CaPt6B4 (No. 164)
functional: DFT-r2SCAN
volume: 15 Å³ per atom

Sc2MgZn2 (No. 127)
functional: DFT-PBE
volume: 20 Å³ per atom

T′-La2PdO4
functional: DFT-r2SCAN
volume: 15 Å³ per atom
observed: volume = 14.82 Å³/atom (diffraction)

LuMnC (P42/mmc)
functional: DFT-PBE
volume: 15 Å³ per atom

NaLi2Sc3F12 (P3)
functional: DFT-r2SCAN
volume: 10 Å³ per atom

KNbSe3 (No. 4)
functional: DFT-r2SCAN
volume: 28 Å³ per atom

CsCoF4 (No. 123)
functional: DFT-r2SCAN
volume: 16 Å³ per atom
observed: CsCoF4 (I-4c2): volume = 16.69 Å³/atom (diffraction)

K4BeP2 (No. 139)
functional: r2SCAN+rVV10
volume: 36 Å³ per atom
observed: K4BeP2 (R-3m): volume = 32.36 Å³/atom (diffraction)